When HfTi3N4 (R-3m) is calculated with r²SCAN, the mean atomic volume is 10.1 Å³ per atom.
We ran MACE-MPA-0+D3(BJ) (machine-learned potential) on ScGaAl$_{2}$O$_{6}$ (R3) and found that its mean atomic volume is 9.5 Å³ per atom.
When bcc Fe (biaxially strained by +3% in the (001) plane) is calculated with GGA-PBE, the mean atomic volume is 11.8 Å³ per atom. When unstrained Fe (Im-3m) is measured, the volume is 11.64 Å³/atom (10 K, diffraction).
When Be$_{2}$Ge (Fm$\bar{3}$m) (biaxially strained by +2.25% in the (110) plane) is calculated with GGA-PBEsol, the mean atomic volume is 13.1 Å³ per atom.
When Sr2TiMoO6 (I4/m) is calculated with CHGNet 0.3.0 (machine-learned potential), the mean atomic volume is 12.8 Å³ per atom.
When In$_{4}$PAs$_{3}$ (I2$_{1}$2$_{1}$2$_{1}$) is calculated with PET-OMat-S (machine-learned potential), the mean atomic volume is 28.8 Å³ per atom.
When spinel CdSc$_{2}$S$_{4}$ is calculated with PET-MAD-S 1.6+D3(BJ) (machine-learned potential), the mean atomic volume is 22.0 Å³ per atom.
We ran PET-OMat-S (machine-learned potential) on ZrWTe$_{8}$ (P422) (ε_[110] = +1.6%, uniaxial) and found that its mean atomic volume is 30.6 Å³ per atom.
When SnPtS$_{2}$Se$_{2}$ (P2/m) is calculated with LDA, the mean atomic volume is 20.8 Å³ per atom.
We ran MACE-MPA-0 (machine-learned potential) on orthorhombic tridymite (SiO$_{2}$) (C222$_{1}$) and found that its mean atomic volume is 15.8 Å³ per atom. Experiment gives SiO2 (C2221) a volume of 15.08 Å³/atom (diffraction).
When In$_{3}$GaN$_{4}$ (Cm) (biaxially strained by -2.4% in the (100) plane) is calculated with GGA-PBEsol, the mean atomic volume is 14.0 Å³ per atom.
When CoNi$_{3}$SiV$_{3}$ (Pm) is calculated with GGA-PBEsol, the mean atomic volume is 11.4 Å³ per atom.
When GaAl$_{2}$As$_{3}$ (P3m1) is calculated with GGA-PBEsol, the mean atomic volume is 23.0 Å³ per atom.
We ran GGA-PBEsol on MnTi2SnO6 (R3) (+0.5% biaxial strain in the (0001) plane) and found that its mean atomic volume is 11.6 Å³ per atom.
When Pb$_{8}$S$_{3}$Se$_{5}$ (Pmmm) is calculated with r²SCAN, the mean atomic volume is 28.5 Å³ per atom.
We ran r²SCAN on Ta$_{5}$NbN$_{3}$ (Cm) (biaxially strained by -1% in the (001) plane) and found that its mean atomic volume is 13.2 Å³ per atom.
When CdHg$_{2}$Te$_{3}$ (C2) (ε_[100] = -1.5%, uniaxial) is calculated with MACE-MPA-0 (machine-learned potential), the mean atomic volume is 33.7 Å³ per atom.
We ran GGA-PBE on Ti$_{2}$SiN (R$\bar{3}$m) (biaxially strained by +0.75% in the (11$\bar{2}$0) plane) and found that its mean atomic volume is 12.7 Å³ per atom.
When Cs$_{2}$LiGaH$_{4}$F$_{2}$ (C2/m) (ε_[001] = +1%, uniaxial) is calculated with GGA-PBEsol, the mean atomic volume is 16.0 Å³ per atom.
When Cu$_{3}$In$_{2}$GaSe$_{6}$ (P$\bar{4}$m2) (biaxially strained by +1% in the (001) plane) is calculated with SevenNet-0 (machine-learned potential), the mean atomic volume is 24.6 Å³ per atom.
We ran GGA-PBE on RuIrGeSi (P4mm) (biaxially strained by +0.5% in the (001) plane) and found that its mean atomic volume is 13.9 Å³ per atom.
We ran GGA-PBEsol on AgLiTa$_{2}$S$_{6}$ (Cmmm) (at a pressure of 4.5 GPa) and found that its mean atomic volume is 18.5 Å³ per atom.
We ran GGA-PBEsol on Y2Sc3N5 (R-3m) (-1% uniaxial strain along [0001]) and found that its mean atomic volume is 12.3 Å³ per atom.
When MgGeO$_{2}$ (Amm2) is calculated with GGA-PBE, the mean atomic volume is 13.0 Å³ per atom.
When HfNb3Si4 (Pmmm) (at 16 GPa) is calculated with GGA-PBEsol, the mean atomic volume is 14.5 Å³ per atom.
We ran GGA-PBE on Hf$_{5}$NbC$_{6}$ (C2/m) (biaxially strained by +1% in the (001) plane) and found that its mean atomic volume is 12.5 Å³ per atom.
We ran LDA on WMo$_{5}$ (P4/mmm) (ε_[001] = -1.6%, uniaxial) and found that its mean atomic volume is 15.1 Å³ per atom.
We ran PET-OMAD-S (machine-learned potential) on AlGaSb$_{2}$ (P$\bar{4}$m2) and found that its mean atomic volume is 28.8 Å³ per atom.
When Be$_{3}$ZnSe$_{4}$ (P3m1) is calculated with PET-OMAD-S (machine-learned potential), the mean atomic volume is 18.3 Å³ per atom.
We ran MACE-MPA-0 (machine-learned potential) on SbAlP$_{2}$ (Cm) and found that its mean atomic volume is 24.2 Å³ per atom.
We ran PET-MAD-S 1.6+D3(BJ) (machine-learned potential) on CaSrF$_{2}$I$_{2}$ (R$\bar{3}$m) and found that its mean atomic volume is 27.4 Å³ per atom.
We ran GGA-PBEsol on Ga6N5P (Cm) and found that its mean atomic volume is 12.6 Å³ per atom.